Calculated properties

compound  symmetry  case  method  remark  result  expt.
Au1 Li1 Sn1  P6_3/mmc  cadmium at the gold position, 8.33% Cd doping  DFT-PBE  -  lattice constant a 4.759 Å; lattice constant c 6.153 Å; mean distance from the doped site to its 11 nearest neighbours 3.105 Å; change in volume per atom 0.831 %  -
FeNi3  Fm-3m  -  DFT (LDA)  -  magnetic moment 1.0 μB per atom  FeNi3 (Pm-3m): saturation moment per atom = 1.183 μB (magnetic induction)
ordered HfSnSe2.5S1.5  -  freestanding sheet  SCAN  doubtful: it includes the strain energy of another functional's geometry  formation energy -0.9 eV per atom  -
SnGeS2Se2  Pm  -  HSE06@PBE  -  theoretical smallest direct gap 1.076 eV  -